Calculated properties

Ta2Cu (I4/mmm), on the lattice of Ta2Pt by N12 (remark: without LO-TO splitting) => ω_max(Γ) 171 cm-1
Ti8Hg (No. 139) by PET-MAD-S 1.6 (machine-learned potential) => elastic tensor component C44 72.75 GPa, Poisson's ratio (Hill) 0.305, longitudinal sound speed in the polycrystalline material 5.181 km s⁻¹, polycrystalline transverse sound velocity 2.747 km s⁻¹, Θ_D (elastic) 352.1 K
Ca2Zr3O8 (No. 12) by PBE0 => computed E_gap 6.24 eV
Ti2VSi2 (No. 127), -1% uniaxial strain along [110] by BEEF-vdW => atomic volume 14.5 Å³/atom
PdNiTe4 (No. 10) by r2SCAN+D3(BJ) (remark: without LO-TO splitting) => ω_max(Γ) 220 cm-1
AgCd2GaTe4 (Pmn21) by r2SCAN => atomic volume 33.0 Å³/atom
MnRhPtAl (No. 216) by r2SCAN+rVV10 => atomic volume 13.9 Å³/atom
InS3 (P1) by rVV10 => atomic volume 25.8 Å³/atom
CrB-type NiB by r2SCAN => length of lattice vector a 2.918 Å, lattice parameter b 7.307 Å, lattice parameter c 2.963 Å, density 7.307 g/cm^3, mean nearest-neighbour (NN) spacing 1.934 Å, d_min(Ni–any atom) 2.084 Å; vs experiment: a = 2.925, b = 7.396, c = 2.966 Å (diffraction, on the paper's own axes), density = 7.13 g/cm³ (CrB type)
TaAu6Al (No. 123) by HSE06 => DOS within ~0.2 eV of E_F 0.259 states/eV per atom, elastic tensor component C11 250.3 GPa, elastic tensor component C12 75.71 GPa, elastic tensor component C13 140.3 GPa, elastic tensor component C33 216.0 GPa, elastic tensor component C44 46.04 GPa
Fe2CrCSn (No. 123), +1.5% uniaxial strain along [001] by r2SCAN (remark: without LO-TO splitting) => ω_max(Γ) 595 cm-1
InNbO3 (No. 99) by r2SCAN (remark: doubtful: it relaxed to a cell whose proportions differ from the given one's by over 8%) => ΔH_f -2.25 eV atom⁻¹
BaMnWO6 (No. 149), +2% uniaxial strain along [11-20] by LAK => largest local spin magnetic moment μ_spin 2.898 μB
CuAu5 (No. 65) by r2SCAN => atomic volume 16.6 Å³/atom
half-Heusler YNiSb by HSE06 => computed direct band gap 1.633 eV
PdPt5Ag2 (Immm) by LDA => DOS within ~0.2 eV of E_F 0.984 states/eV per atom